K2Ce(PO4)2 (P21/c): theory against experiment

Band gap: calculated: r²SCAN 1.76 eV; HSE06 3.12 eV | experiment: 2.46 eV (optical absorption)
Bulk modulus: calculated: r²SCAN 56.7 GPa | experiment: 52 GPa (monoclinic, high-pressure powder XRD)